First-principles data

C10Cl8 (perchloronaphthalene) (P21/c) by vdW-DF3-opt2 => volume 17.5 Å³/atom [lab value: volume 17.53 Å³/atom (100 K, diffraction)]
C6H18SSi2 (C2/c), external pressure of 2 GPa by r²SCAN+D3(BJ) => volume 8.4 Å³/atom [lab value: C6H18SSi2 (C2/c) at ambient pressure: volume 10.43 Å³/atom (100 K, diffraction)]
In4Cd3 (R-3m) by LDA (remark: doubtful: it relaxed to a cell whose proportions differ from the given one's by over 8%) => volume 23.1 Å³/atom
Mg3Al2SiO8 (Cm), +1% isotropic strain within the (010) plane by PET-MAD-S 1.6+D3(BJ) (machine-learned potential) => volume 9.9 Å³/atom
LiHg2TlS4 (I-42m) by r²SCAN => volume 25.1 Å³/atom
A15 Ta3Au by PBEsol => volume 17.4 Å³/atom [lab value: volume 17.78 Å³/atom (diffraction)]
Y2NiZn (P21/m), -1.6% uniaxial strain along [001] by MACE-MPA-0 (machine-learned potential) => volume 21.7 Å³/atom
Cr2AlC (R3m) by HISS => volume 10.5 Å³/atom
W3Mo4 (I4/mmm) by r²SCAN => volume 15.8 Å³/atom
chalcopyrite silver gallium ditelluride, +1% strain applied along the [110] axis by CHGNet 0.3.0 (machine-learned potential) (remark: doubtful: it relaxed to a cell whose proportions differ from the given one's by over 8%) => volume 31.0 Å³/atom [lab value: unstrained AgGaTe2 (I-42d): volume 29.51 Å³/atom (diffraction)]
TiScO3 (Pm-3m) by r²SCAN => volume 11.1 Å³/atom
RuCoSi (P4/nmm), -1.5% isotropic strain within the (001) plane by PBEsol => volume 11.7 Å³/atom
C10H6S2 (P-1) by HSE06+D3 => volume 11.7 Å³/atom [lab value: volume 11.80 Å³/atom (298 K, diffraction)]
BaSrCuAsO (Cm) by r²SCAN => volume 22.9 Å³/atom
SrCoGaO6 (P-31c) by PET-OMat-S (machine-learned potential) => volume 13.3 Å³/atom
W2Ru2Cu3Ni (Cmmm) by r²SCAN => volume 13.0 Å³/atom